When WSnTe2Se2 (P-1) is calculated with PET-OMAD-S (machine-learned potential), the volume is 28.2 Å³/atom.
When a (110)-oriented surface of Co-Ni-Al compound CoNiAl2 (P4/mmm) (thickness t = 11.9 Å) is calculated with DFT-PBEsol, the DOS near EF (about ±0.2 eV) is 0.571 states/eV per atom.
We ran WC on the (010) CdSbS2Br surface (C2/m) (thickness t = 7.8 Å) and found that its ionization potential (IP) is 6.08 eV.
We ran HSE06@PBE on the (010) surface of InAlO3 (Cc) (9.2 Å film) and found that its electron affinity (EA) is 4.25 eV.
When the (10-10) Ti4Al2CN surface (P-3m1) (thickness t = 13.0 Å) is calculated with DFT (LDA), the DOS near EF (about ±0.2 eV) is 0.650 states/eV per atom.
When the Mo-Al compound MoAl5 (R-3c) is calculated with DFT-PBE, the DOS near EF (about ±0.4 eV) is 0.250 states/eV per atom.
When HfVPt5NiSi8 (Pm) is calculated with SevenNet-l3i5 (machine-learned potential), the modulus of rigidity (Hill average) is 38.62 GPa, the aggregate Young's modulus Y (VRH) is 107.2 GPa, the frequency of the highest optical mode at Γ in the computed cell is 407.4 cm-1, the Hf2Pt5NiSi8–V2Pt5NiSi8 mixing energy (Pm endmembers as reference) is -13.01 meV/atom, the Poisson's ratio (Hill) is 0.388 and the isotropic aggregate VP is 4.537 km s⁻¹.
We ran DFT-PBE on O on the N site (site 1 of 8) in GeSi5N8 (Pm) (on 1 of 16 sublattice sites) and found that its lattice constant a is 7.801 Å, its b-axis length is 2.953 Å, its lattice parameter c is 7.891 Å, its ⟨dNN⟩ (dopant site, 3-fold coordination) is 1.893 Å and its volume change per atom is 1.794 %.
When a neutral Pd vacancy defect in ThCr2Si2-type LaPd2As2 (vs. pure elements, 25 atoms/cell) is calculated with PET-MAD-S 1.6 (machine-learned potential), the defect formation energy is 0.46 eV.
When a 2D sheet of tin zinc oxide (Sn5ZnO6) (Pmm2) (1 ML) is calculated with vdW-DF (remark: doubtful), the ionization potential (IP) is 4.96 eV.
When the (100) Mg3F2Br4 surface (I4/mmm) (thickness t = 3.9 Å) is calculated with DFT-PBE, the avg. NN distance rNN is 2.257 Å, the z_max − z_min of the slab's atomic positions is 3.564 Å and the shortest interatomic contact is 1.781 Å.
When the (001) SnGeO4 surface (P21/c) (thickness t = 10.2 Å) is calculated with SevenNet-0+D3(BJ) (machine-learned potential), the surface energy γ is 1.53 J/m2.
When cubic CdS (F-43m) is calculated with DFT (LDA), the volume is 24.1 Å³/atom. Measurements on CdS (F-43m) find a volume of 24.81 Å³/atom (diffraction).
When BaPbSn2O6 (Pmm2) is calculated with DFT-PBE, the volume is 14.4 Å³/atom.
We ran MACE-MPA-0 (machine-learned potential) on NaCl-type CdSe and found that its volume is 23.7 Å³/atom. Experiment gives CdSe (P63mc) a volume of 28.05 Å³/atom (diffraction).
When a (11-20)-oriented surface of aluminum oxide (Al2O3) (R-3) (thickness t = 9.6 Å) is calculated with DFT-PBE (remark: doubtful: it includes the strain energy of another functional's geometry), the surface energy γ is 1.69 J/m2. Experimentally, Al2O3 (phase not stated) has a mean surface energy of 0.905 J/m² (face).